First-principles data

Calculations on ordered Ga₀.₂₅Al₀.₇₅As [R3m, no. 160] with LAK (remark: doubtful: it includes the strain energy of another functional's geometry) yield a heat of formation of -0.55 eV atom⁻¹.
Calculations on LiBiTiSnO₆ [R3, no. 146] (+2.25% uniaxial strain parallel to [112̄0]) with PBE (remark: doubtful) yield a reciprocal of the direction-averaged inverse hole effective mass of 2.447 m_e.
Calculations on VTa₂MoSi₈ (vanadium tantalum molybdenum silicide) [P4/mmm, no. 123] with PET-OMat-S (machine-learned potential) yield a Hill shear modulus of 126.6 GPa, a Hill-averaged Young's modulus of 307.7 GPa, a c11 of 263.3 GPa, a c12 of 161.2 GPa, a c13 of 98.40 GPa and a c33 of 382.4 GPa.
With PET-OMat-S (machine-learned potential), we obtain for TaNbC2 [P-6m2] (-2.4% biaxial strain in the (0001) plane, other dimensions held) a total energy per atom referenced to zero strain of 27.86 meV/atom and an average in-plane stress (σ_xx + σ_yy)/2 (tensile > 0) of -16.75 GPa.
With SevenNet-0 (machine-learned potential), we obtain for YFe3GaBi [P-6m2] (+3% uniaxial strain along [1-100], other dimensions held) a total energy per atom referenced to zero strain of 5.771 meV/atom and a σ_uniaxial (tensile > 0) of 3.119 GPa.
Calculations on TaNb2AsO10 [Pm] (at 2.5 GPa) with GLLB-SC yield an electron band mass of 1.04 m_e.
Calculations on orthorhombic lanthanum indate with PBE0@PBE yield a theoretical minimum vertical band gap of 4.756 eV.
Calculations on a two-dimensional crystal of ordered WSe₁.₅Te₀.₅ with HSE06 yield a theoretical E_g of 1.90 eV.
Calculations on ordered Hf₀.₂₅Zr₀.₇₅O₂ [P1, no. 1] (-4.5% equibiaxial strain in (001)) with PBE yield a theoretical minimum vertical band gap of 4.181 eV.
Calculations on ordered MoS₁.₅Se₀.₅ [C2/m, no. 12] (+1.6% equibiaxial strain in (100)) with LDA yield a reciprocal of the direction-averaged inverse hole effective mass of 0.685 m_e.
With r²SCAN+rVV10, we obtain for aragonite-type lead carbonate (-1% equibiaxial strain in (001)) a reciprocal of the direction-averaged inverse hole effective mass of 1.620 m_e, a total energy per atom referenced to zero strain of 0.738 meV/atom and an average in-plane stress (σ_xx + σ_yy)/2 (tensile > 0) of -0.860 GPa.
Calculations on HfSnS4 [P-3m1] (-0.5% uniaxial strain along [11-20]) with HSE06@PBE yield a theoretical minimum vertical band gap of 2.510 eV.
With PET-OMat-S (machine-learned potential), we obtain for ordered PtGe₀.₅Si₀.₅ [P2₁/m, no. 11] an atomic volume of 16.1 Å³/atom.
With PBE+D3, we obtain for AlN [F-43m] a static dielectric constant ε_0 of 8.3. Experimentally, AlN (F-43m) has a static permittivity of 8.07 (film, from the ellipsometric dielectric function).
With MACE-MPA-0+D3(BJ) (machine-learned potential), we obtain for silver cobalt oxide [R3̄m, no. 166] (remark: without LO-TO splitting) a highest optical phonon frequency at Γ of 490 cm⁻¹.
With PBEsol, we obtain for a two-dimensional crystal of InSb₃Te₆ a heat of formation of -0.11 eV atom⁻¹.
Calculations on nickel fluorosilicate [P4/mmm, no. 123] with rev-vdW-DF2 yield a lattice parameter a of 3.652 Å, a cell length c of 8.812 Å, a crystal density of 2.837 g/cm³ and an average distance from each atom to its closest neighbor of 1.740 Å.
With r2SCAN, we obtain for K₂GaBO₄ [F4̄3m, no. 216] (remark: doubtful) a reciprocal of the direction-averaged inverse hole effective mass of 2.083 m_e.
With CHGNet 0.3.0 (machine-learned potential), we obtain for PZT 50/50 [P4mm, no. 99] (remark: doubtful: it relaxed to a cell whose proportions differ from the given one's by over 8%) an atomic volume of 14.6 Å³/atom.
Calculations on InSbSe₃ [R3m, no. 160] with PBEsol+D3 yield an atomic volume of 25.1 Å³/atom.
With rVV10, we obtain for InB2Sb3 [Fmm2] an atomic volume of 26.8 Å³/atom.
With PBEsol, we obtain for Ti4WC5 [R-3m] an electronic density of states near the Fermi level (within about 0.2 eV) of 0.252 states/eV per atom.
With MACE-MPA-0 (machine-learned potential), we obtain for intermetallic MoSn [P6₃mc, no. 186] an atomic volume of 22.0 Å³/atom.
Calculations on cubic gallium(III) nitride (under biaxial strain of +2.4% in the (110) plane, other dimensions fixed) with PW91 yield a lowest zone-center optical phonon frequency (negative if imaginary) of 504.4 cm⁻¹.